PBE+D3(BJ) predicts that a sheet of BiNbS2Se2 [Pm] (2 layers) has a mean distance to the nearest neighbour of 2.523 Å, a height between the outermost atoms of 8.931 Å and a mean spacing of the layers of 5.751 Å.
r²SCAN predicts that a neutral Ga antisite on the Ti site (Ga_Ti) (site 1 of 2) in Ti6GaPb [#187] (24 atoms per supercell) has a density of states within about 0.4 eV of the Fermi level of 1.055 states/eV per atom.
GGA-PBE gives PdAuSn2 [#164] a volume of 22.0 Å³ per atom.
r2SCAN+D3(BJ)-ATM predicts that the (010) surface of InGaSb2 [Cm] (11.4 Å film) (remark: doubtful: it includes the strain energy of another functional's geometry) has a surface energy of 0.50 J/m².
LDA gives In4GaP5 [Cm] a calculated gap between filled and empty levels of 0.149 eV.
LDA gives the (11-20) surface of TaWN2 [#156] (9.1-Å-thick slab) a work function of 4.28 eV.
PBE+D3(BJ) gives CdBiO2Br [#11] a calculated band gap of 2.63 eV. In experiments on CdBiO2Br (alloy, I4/mmm), the band gap is 2.76 eV (nanostructure, diffuse reflectance).
r²SCAN gives a (110) surface slab of MnCoAl2 (~8 Å thick, outermost Al replaced by Sn) a density of states within about 0.2 eV of the Fermi level of 0.490 states/eV per atom, a spin polarisation near the Fermi level of -39.70 % and a largest spin moment on one atom of 3.028 μB.
GGA-PBEsol gives the (110) surface of ZrTi2N2O [#107] (8.7-Å-thick slab) a mean distance to the nearest neighbour of 2.086 Å, a distance between the film's outermost nuclei of 6.822 Å and a shortest distance between two atoms of 2.004 Å.
LDA predicts that the (11-20) surface of InGaNAs [#160] (3.6-Å-thick slab) has a calculated smallest direct gap of 1.528 eV.
GGA-PBEsol gives a neutral Al vacancy in Ga3AlAs4 [R3m] (32-atom cell) a mean outward shift of the defect site's first shell of neighbours of -0.204 Å and a largest shift of a host atom of 0.279 Å.
r²SCAN gives SnGe [#186] a bulk modulus of 55 GPa.
GGA-PBE predicts that the (100) surface of Sr4As2O [#139] (12.2-Å-thick slab) has a work function of 2.82 eV.
GGA-PBEsol predicts that lithium metasilicate (Li2SiO3) [#36] has a static dielectric constant of 6.3. As measured, it has a static permittivity of 6.7 (1 kHz to 10 MHz).
PET-MAD-S 1.6 (machine-learned potential) gives the (100) surface of CuInSe2 [Pmn21] (8.3 Å film) a surface energy of 0.35 J/m².
r²SCAN gives AlB2-type yttrium diboride (remark: doubtful: it includes the strain energy of another functional's geometry) a formation energy of -0.64 eV per atom.
GGA-PBEsol gives a neutral Cd-site vacancy (V_Cd) in MgCdTe2 [#156] (36 atoms per supercell) a mean outward shift of the defect site's first shell of neighbours of -0.261 Å and a largest shift of a host atom of 0.307 Å.
HSE predicts that the (10-10) surface of Na2ThF6 [#189] (10.4-Å-thick slab) has a calculated band gap of 8.56 eV.
PBEsol+U predicts that a (10-10) surface slab of dititanium oxide (Ti2O) (~10 Å thick, outermost Ti replaced by Ge) has a density of states within about 0.2 eV of the Fermi level of 0.495 states/eV per atom.
GGA-PBE gives the (010) surface of ZrTiN2 [#59] (8.8-Å-thick slab) (remark: doubtful: it includes the strain energy of another functional's geometry) a surface energy of 1.33 J/m².
LDA predicts that Eu2STe [P4/mmm] has a net magnetic moment of 3.48 μB per atom.
rVV10 gives a neutral Ge vacancy in a sheet of GeSb2Se2Te2 (28-atom cell) (remark: doubtful) an ionization potential of 5.91 eV.
GGA-PBE predicts that HgZnSSe [#160] (remark: doubtful: the gap is so narrow that the bands may be inverted) has a mean electron effective mass of 0.04 electron masses.
GGA-PBE predicts that the (110) surface of Ti2CN [#123] (4.3-Å-thick slab) has a work function of 3.26 eV.
vdW-DF-cx predicts that a neutral Te antisite on the Se site (Te_Se) in SnWS2TeSe [#156] (24 atoms per supercell, pure elements as reference) (remark: doubtful: it includes the strain energy of another functional's geometry) has a formation energy of 0.61 eV.
LDA gives HfZrN2 [#123] a density of states within about 0.2 eV of the Fermi level of 0.319 states/eV per atom and a mean Fermi velocity of 9.857 10⁵ m/s.
GGA-PBE predicts that a Ru substitutional on Ta (Ru_Ta) in Pb2AlTaO6 [#123] (1 in every 4 substituted) (remark: doubtful) has a net spin moment of the cell of 3.002 μB and a largest spin moment on one atom of 1.771 μB.
GGA-PBE gives an As substitutional on P (As_P) in Zn2PBr [#156] (1 in every 9 substituted) (remark: doubtful) a calculated widest gap near the Fermi level of 0.527 eV.
LDA gives a neutral Ti-site vacancy (V_Ti) in TiNbO4 [#113] (24 atoms per supercell) a mean outward shift of the defect site's first shell of neighbours of 0.153 Å and a largest shift of a host atom of 0.197 Å.
revPBE gives the (11-20) surface of Zn4S3Se [P3m1] (9.6 Å film) an ionization potential of 5.90 eV.
r²SCAN gives Ru [Fm-3m] a lattice constant a of 3.791 Å.
rSCAN gives ScV2N2Br [#187] a density of states within about 0.4 eV of the Fermi level of 0.697 states/eV per atom.